First-principles data

Within r2SCAN, ZrNb<sub>4</sub>Mn<sub>5</sub> (P4/mmm, no. 123) is found to have an average volume per atom of 15.4 Å^3/atom. Within r²SCAN+rVV10, Cs<sub>3</sub>CaMg<sub>2</sub>Cl<sub>9</sub> (P-3m1, no. 164) is found to have an average volume per atom of 27.2 Å^3/atom. Within r2SCAN, Y3Co2 (Pnnm) is found to have an average volume per atom of 23.2 Å^3/atom. In experiments on it, the volume is 22.86 Å³/atom (diffraction). Within r²SCAN+rVV10, Cs2CuICl6 (I4/mmm) is found to have an average volume per atom of 30.9 Å^3/atom.